Calculated properties

KTaO3 (Pm-3m), +1% biaxial strain in the (110) plane / DD-PBE0 / calculated Eg (direct): 4.188 eV; vs experimental value: unstrained KTaO3 (Pm-3m): smallest direct gap = 4.35 eV (single crystal, spectroscopic ellipsometry)
NiSc5Mg4 (P4/mmm, tetragonal), +2% uniaxial strain along [001], other dimensions held / r2SCAN+rVV10 / DOS near EF (about ±0.2 eV): 0.851 states/eV per atom / strain energy Es: 1.913 meV per atom / stress along the uniaxial loading direction (positive for tension): 1.392 GPa
GaMo2C (C2/m, monoclinic) / HSE06 (remark: doubtful: it includes the strain energy of another functional's geometry) / relative energy E_rel (reference: P63/mmc structure): 44.32 meV per atom
TaPd2Ni (I4/mmm) / r²SCAN / DOS near EF (about ±0.2 eV): 0.372 states/eV per atom / ⟨vF⟩: 4.855 10⁵ m/s / GH: 97.97 GPa / polycrystalline Young's modulus (Hill): 258.0 GPa / C11: 314.1 GPa / C12: 212.5 GPa
C6H13ClN2 (Cmc2_1, orthorhombic), at 1 GPa / MACE-MPA-0+D3(BJ) (machine-learned potential) / minimum optical phonon frequency ω_min at the Γ point (imaginary modes negative): -138.3 cm⁻¹
FeCr3Ta2 (R-3m, rhombohedral) / r²SCAN / mean atomic volume: 14 Å³ per atom
Mo2W5Nb (P4_2/mmc, tetragonal) / HSE06 / DOS near EF (about ±0.4 eV): 0.336 states/eV per atom
ScB3N4 (Cm, monoclinic) / HLE17 / hole conductivity effective mass (directional harmonic mean): 0.894 m_0
WS3 (Pbcn), at 0.5 GPa / rev-vdW-DF2 / longest S bond length in the first coordination shell: 2.339 Å / ΔV/V: -2.050 %
B2 CoFe (Pm-3m), +1.5% biaxial strain in the (110) plane / EAM (force field) / mean atomic volume: 12 Å³ per atom; vs experimental value: unstrained CoFe (Pm-3m): volume = 11.66 Å³/atom (diffraction)
TmAgS2 (R-3m, rhombohedral) / PBEsol / ⟨vF⟩: 0.748 10⁵ m/s / near-EF spin polarization: -83.43 % / largest atomic spin magnetic moment: 1.557 Bohr magnetons
YbRbSe2 (R-3m, rhombohedral) / CAM-B3LYP (remark: 4f levels left out) / calculated Eg (direct): 6.291 eV
ZnNi8 (I4/mmm, tetragonal), +1% uniaxial strain along [110] / r²SCAN / DOS near EF (about ±0.2 eV): 1.144 states/eV per atom / near-EF spin polarization: -70.21 % / largest atomic spin magnetic moment: 0.617 Bohr magnetons
Cr7Ga (I4/mmm) / MACE-MPA-0 (machine-learned potential) (remark: without LO-TO splitting) / ω_max(Γ): 302 cm⁻¹
Ba2Zn2PBiO (Cm, monoclinic) / HSE06 / effective mass of electrons: 0.26 m_0
Al4SnGeTe2 (I-4), +2.4% uniaxial strain along [110] / HSE06 / calculated energy band gap: 1.4 eV